Computed values

antifluorite magnesium stannide, at 2 GPa by GGA-PBE => average DOS within approximately ±0.2 eV of the Fermi level 0.070 states/eV per atom
Li2ZrMoO4 (space group P-6m2, No. 187), +1.5% biaxial strain in the (0001) plane by GGA-PBE => average DOS within approximately ±0.2 eV of the Fermi level 0.586 states/eV per atom
ordered Sn0.375Ge0.625 (space group Cm, No. 8), +6.75% shear strain between [010] and [100] by GGA-PBE => average DOS within approximately ±0.2 eV of the Fermi level 0.184 states/eV per atom, ΔE vs. the undeformed cell 8.954 meV atom⁻¹, shearing stress 1.505 GPa
HfNbN2 (space group C2/m, No. 12), +2.4% uniaxial strain along [100] by GGA-PBE => average DOS within approximately ±0.2 eV of the Fermi level 0.343 states/eV per atom, ΔE vs. the undeformed cell 7.359 meV atom⁻¹, applied uniaxial stress (σ > 0 for tension) 8.582 GPa
Zr3CN (space group R-3), -2% biaxial strain in the (0001) plane by GGA-PBEsol => average DOS within approximately ±0.2 eV of the Fermi level 0.689 states/eV per atom, ΔE vs. the undeformed cell 14.68 meV atom⁻¹, average in-plane stress (tensile positive) -8.208 GPa
ordered Sn0.5Ge0.5STe0.5Se0.5, sheet by GGA-PBE (remark: doubtful) => average DOS within approximately ±0.2 eV of the Fermi level 0.212 states/eV per atom
copper gallium telluride (CuGaTe2) (space group P4/mmm, No. 123) by GGA-PBEsol => average DOS within approximately ±0.2 eV of the Fermi level 0.455 states/eV per atom, ⟨vF⟩ 7.802 10⁵ m/s, total energy with respect to the I-42d structure 166.9 meV atom⁻¹
zirconium nitride (ZrN) (space group P6_3/mmc, No. 194), on the lattice of NbN by WC => average DOS within approximately ±0.2 eV of the Fermi level 0.331 states/eV per atom, ⟨vF⟩ 6.224 10⁵ m/s
TiNbRu4RhAl3 (space group Amm2) by GGA-PBE => average DOS within approximately ±0.2 eV of the Fermi level 0.399 states/eV per atom
Ni3Pd (space group C2/m, No. 12) by GGA-PBE => average DOS within approximately ±0.2 eV of the Fermi level 1.490 states/eV per atom, spin polarisation in the vicinity of the Fermi level -79.12 %, highest spin moment of any atom 0.741 μB
Mg2AuAg (space group Fm-3m, No. 225) by GGA-PBE => average DOS within approximately ±0.2 eV of the Fermi level 0.259 states/eV per atom, ⟨vF⟩ 12.93 10⁵ m/s
CoIrGeSi (space group Pmm2) by MS2 => average DOS within approximately ±0.2 eV of the Fermi level 0.408 states/eV per atom, ⟨vF⟩ 4.172 10⁵ m/s, highest spin moment of any atom 0.808 μB
Nb2Ta3Ru3 (space group R-3m, No. 166), at 12 GPa by PW91 => average DOS within approximately ±0.2 eV of the Fermi level 0.973 states/eV per atom
TaWCo6 (space group P4/mmm) by DFT-LDA => average DOS within approximately ±0.2 eV of the Fermi level 0.967 states/eV per atom
L12 TaIr3 (space group Pm-3m) by r²SCAN => average DOS within approximately ±0.2 eV of the Fermi level 0.315 states/eV per atom, ⟨vF⟩ 6.536 10⁵ m/s
CoPd3GeSi3 (space group Pm), -1% biaxial strain in the (001) plane by DFT-LDA => average DOS within approximately ±0.2 eV of the Fermi level 0.280 states/eV per atom, ΔE vs. the undeformed cell 2.222 meV atom⁻¹, average in-plane stress (tensile positive) -2.553 GPa
CuZr (space group Cmcm, No. 63) by r²SCAN => average DOS within approximately ±0.2 eV of the Fermi level 0.895 states/eV per atom, ⟨vF⟩ 2.485 10⁵ m/s, total energy with respect to the Cm structure 10.44 meV atom⁻¹
Re3Co5 (space group Pmm2, No. 25), on the lattice of Re3Ru5 by DFT-LDA => average DOS within approximately ±0.2 eV of the Fermi level 1.133 states/eV per atom, spin polarisation in the vicinity of the Fermi level -29.41 %, highest spin moment of any atom 1.408 μB
Co3Fe (space group Pm-3m) by GGA-PBE => average DOS within approximately ±0.2 eV of the Fermi level 1.019 states/eV per atom, ⟨vF⟩ 3.125 10⁵ m/s, spin polarisation in the vicinity of the Fermi level -68.08 %, highest spin moment of any atom 2.605 μB
L12 Au3Ni, at 8 GPa by GGA-PBE (remark: doubtful) => average DOS within approximately ±0.2 eV of the Fermi level 0.590 states/eV per atom
Sr2HfNbO6 (space group I4/m, No. 87), -1.5% biaxial strain in the (100) plane by GGA-PBE => average DOS within approximately ±0.2 eV of the Fermi level 0.241 states/eV per atom
Pb2ZrNbO6 (space group P4mm, No. 99) by r²SCAN => average DOS within approximately ±0.2 eV of the Fermi level 0.255 states/eV per atom
niobium-tin (Nb3Sn) (space group Pm-3m, No. 221), at 6 GPa by rSCAN => average DOS within approximately ±0.2 eV of the Fermi level 0.922 states/eV per atom, ⟨vF⟩ 3.140 10⁵ m/s
CaZn4Cu (space group Cmmm, No. 65), +0.75% biaxial strain in the (001) plane by PBE+D3(BJ) => average DOS within approximately ±0.2 eV of the Fermi level 0.427 states/eV per atom
iron(III) bromide (FeBr3) (space group P6_3/mcm, No. 193), on the lattice of FeCl3 by r²SCAN => average DOS within approximately ±0.2 eV of the Fermi level 0.507 states/eV per atom, spin polarisation in the vicinity of the Fermi level 60.01 %, highest spin moment of any atom 3.521 μB; vs experiment: unstrained FeBr3 (R-3): ordered moment = 4.9 μB (single crystal, for Fe, 4.8 K, single-crystal neutron diffraction)
beta-Ti3Au (space group Pm-3n, No. 223), +1.6% biaxial strain in the (001) plane by SCAN => average DOS within approximately ±0.2 eV of the Fermi level 0.904 states/eV per atom, ΔE vs. the undeformed cell 6.887 meV atom⁻¹, average in-plane stress (tensile positive) 4.933 GPa
MnNi3Al2 (space group P4/mmm, No. 123), -1.5% uniaxial strain along [100] by DFT-LDA => average DOS within approximately ±0.2 eV of the Fermi level 0.569 states/eV per atom, spin polarisation in the vicinity of the Fermi level -20.07 %, highest spin moment of any atom 3.401 μB
NbWSe3Te (space group P3m1, No. 156), +2% biaxial strain in the (0001) plane by LAK => average DOS within approximately ±0.2 eV of the Fermi level 0.514 states/eV per atom
Pt3Zn3Sn2 (space group Pm, No. 6), +3.6% shear strain between [010] and [100] by BLYP (remark: doubtful: it relaxed to a cell whose proportions differ from the given one's by over 8%) => average DOS within approximately ±0.2 eV of the Fermi level 0.333 states/eV per atom, ΔE vs. the undeformed cell 3.195 meV atom⁻¹, shearing stress 1.480 GPa
Pb2CGe (space group P3m1, No. 156) by DFT-LDA => average DOS within approximately ±0.2 eV of the Fermi level 0.322 states/eV per atom
Ga3BP3Sb (space group P3m1, No. 156) by GGA-PBE => average DOS within approximately ±0.2 eV of the Fermi level 0.149 states/eV per atom
NiCu2Al (space group F-43m, No. 216), at 6 GPa by WC => average DOS within approximately ±0.2 eV of the Fermi level 0.386 states/eV per atom, ⟨vF⟩ 8.276 10⁵ m/s